{"compound": "Bi4 Gd3 La1 Pt4", "space_group": "P-43m", "method": "SevenNet-0+D3(BJ) (machine-learned potential)", "formation energy per atom [eV atom⁻¹]": -1.02}
{"compound": "F9 Lu1 Sc2", "space_group": "Cmmm", "system": "neutral Lu self-interstitial (Lu_i), 24-atom simulation cell, with respect to the elemental phases", "method": "DFT-PBE", "remark": "doubtful: it includes the strain energy of another functional's geometry", "energy of formation [eV]": 2.37}
{"compound": "Ga6PNAs3Sb", "space_group": "Cm", "method": "DFT-PBE", "formation energy per atom [eV atom⁻¹]": -0.19}
{"compound": "(001)-oriented F2 H1 Na3 surface", "space_group": "C2/m", "system": "t_film = 12.7 Å", "method": "HSE06@PBE", "VBM depth below vacuum [eV]": 5.46}
{"compound": "(010)-oriented C1 Ge1 Si2 surface", "space_group": "Cm", "system": "t_film = 6.9 Å", "method": "DFT-PBE", "EA [eV]": 4.63}
{"compound": "(001)-oriented rock-salt magnesium sulfide surface", "space_group": "Fm-3m", "system": "t_film = 10.4 Å", "method": "DFT-PBE", "surface energy γ [J/m2]": 0.40}
{"compound": "Ta2PdS6", "space_group": "C2/m", "system": "sheet, 2 layers", "method": "vdW-DF-cx", "electronic DOS in a window of about ±0.2 eV centered on the Fermi energy [states/eV per atom]": 0.154}
{"compound": "GaAl2", "space_group": "C2/m", "system": "(001) surface, 18.8 Å film", "method": "revPBE+D3(BJ)", "electronic DOS in a window of about ±0.2 eV centered on the Fermi energy [states/eV per atom]": 0.449}
{"compound": "Cd3Hg3S3TeSe2", "space_group": "P31m", "method": "DFT-PBEsol", "max. Γ phonon freq. (computed cell) [cm⁻¹]": 262.3, "formation energy referenced to the P3m1 phases of CdHgSTe and CdHgSSe [meV atom⁻¹]": -0.956}
{"compound": "(001)-oriented Hf3 S4 surface", "space_group": "C2/m", "system": "t_film = 11.2 Å", "method": "DFT-PBEsol", "average nearest-neighbour interatomic distance [angstrom]": 2.515, "film thickness (nucleus to nucleus) [angstrom]": 8.854, "shortest interatomic contact [angstrom]": 2.458}
{"compound": "La2Ni2Ga3Al", "space_group": "Cmmm", "system": "(100) surface, 8.5 Å film", "method": "MACE-MPA-0 (machine-learned potential)", "surface energy γ [J/m2]": 1.10}
{"compound": "Zr2N2O", "space_group": "Pnma", "system": "(001) surface, 8.4 Å film", "method": "PET-MAD-S 1.6 (machine-learned potential)", "surface energy γ [J/m2]": 2.07}
{"compound": "(11-20)-oriented C1 Hf2 N3 Ti2 surface", "space_group": "R-3m", "system": "t_film = 6.3 Å", "method": "DFT (r2SCAN)", "E_vac − EF [eV]": 3.46}
{"compound": "(100)-oriented matlockite-type BaFCl surface", "space_group": "P4/nmm", "system": "t_film = 8.9 Å", "method": "rev-vdW-DF2", "remark": "doubtful: it includes the strain energy of another functional's geometry", "surface energy γ [J/m2]": 0.54}
{"compound": "Cr3 N6 Nb1 Ta2", "space_group": "P31m", "method": "hybrid DFT (HSE06)", "highest spin magnetic moment among all atomic sites [μ_B]": 2.519}
{"compound": "(110)-oriented Nb1 Si4 Ti1 surface", "space_group": "F222", "system": "t_film = 6.2 Å", "method": "PET-OMat-S (machine-learned potential)", "surface energy γ [J/m2]": 2.27}
{"compound": "SnGe4SeTe4", "space_group": "R3m", "method": "DFT (r2SCAN)", "formation energy per atom [eV atom⁻¹]": -0.11}
{"compound": "(100)-oriented Pt1 Ru3 surface", "space_group": "Imm2", "system": "t_film = 6.8 Å", "method": "DFT-PBEsol", "electronic DOS in a window of about ±0.2 eV centered on the Fermi energy [states/eV per atom]": 1.312}
{"compound": "Hg1 Te2 Zn1", "space_group": "P63mc", "system": "neutral antisite Hg on the Zn sublattice (Hg_Zn), 32-atom simulation cell, with respect to the elemental phases", "method": "DFT (r2SCAN)", "energy of formation [eV]": 0.70}
{"compound": "(11-20)-oriented C1 Nb2 O1 surface", "space_group": "P-6m2", "system": "t_film = 4.5 Å", "method": "DFT (LDA)", "E_vac − EF [eV]": 3.65}
{"compound": "Ta3TiSi8", "space_group": "C222", "system": "neutral H interstitial, 24-atom cell, from the pure elements", "method": "PET-OMat-S (machine-learned potential)", "energy of formation [eV]": 1.15}
{"compound": "sodium bismuth sulfide", "space_group": "Fdd2", "method": "DFT-PBE", "average volume per atom [Å3/atom]": 24.5}
{"compound": "Au1 Hf2", "system": "film, in (110) orientation,, film thickness ~9 Å", "method": "optB88-vdW", "E_vac − EF [eV]": 3.58}
{"compound": "indium(I) bromide", "space_group": "Cmcm", "system": "nanosheet, 3 layers thick", "method": "HSE06@PBE", "EA [eV]": 3.01}
{"compound": "Cu1 Ti1", "system": "film, in (001) orientation,, thickness ≈ 12 Å, Ni substituted for the outermost Ti", "method": "DFT-PBEsol", "remark": "doubtful", "electronic DOS in a window of about ±0.2 eV centered on the Fermi energy [states/eV per atom]": 0.795}
{"compound": "Al1 As6 Ga3 In2", "space_group": "P3m1", "system": "neutral interstitial Cu (Cu_i), 36-atom host supercell", "method": "DFT (LDA)", "remark": "doubtful", "net magnetic moment of the simulation cell (spin only) [μ_B]": 0.000, "highest spin magnetic moment among all atomic sites [μ_B]": 0.000}
{"compound": "Li2NbBiO6", "space_group": "R-3", "system": "(11-20) surface, 5.3 Å film", "method": "MACE-MPA-0 (machine-learned potential)", "surface energy γ [J/m2]": 0.67}
{"compound": "ruthenium diboride", "space_group": "Pmmn", "system": "neutral Ru vacancy (V_Ru), 24-atom cell, B-rich growth conditions", "method": "SevenNet-0 (machine-learned potential)", "energy of formation [eV]": 1.75}
{"compound": "alpha-Si3N4", "space_group": "P31c", "expt.": "optical gap 5.6 eV (powder, diffuse reflectance edge)", "method": "PW91", "computed bandgap energy [eV]": 4.68}
{"compound": "C1 N2 Ta3", "space_group": "Amm2", "method": "DFT-PBEsol", "formation energy per atom [eV atom⁻¹]": -1.02}
{"compound": "(010)-oriented Mo1 W1 surface", "space_group": "Cmme", "system": "t_film = 8.9 Å", "method": "DFT-PBE", "remark": "doubtful: it includes the strain energy of another functional's geometry", "surface energy γ [J/m2]": 2.99}
{"compound": "(110)-oriented chalcopyrite lithium gallium telluride surface", "system": "t_film = 6.8 Å", "method": "DFT-PBE", "EA [eV]": 3.76}